SevenNet-0 (machine-learned potential) predicts that TiWV2 [#225] (at 3 GPa) has a wavenumber of the lowest-lying optical phonon at the Brillouin zone centre (negative if imaginary) of 114.2 cm-1.

OFR2 predicts that wolframite-type zinc molybdate has a computed band-gap energy of 2.1 eV. As measured, it has an optical gap of 3.17 eV (at an unstated temperature, by optical absorption, on a powder of microcrystals).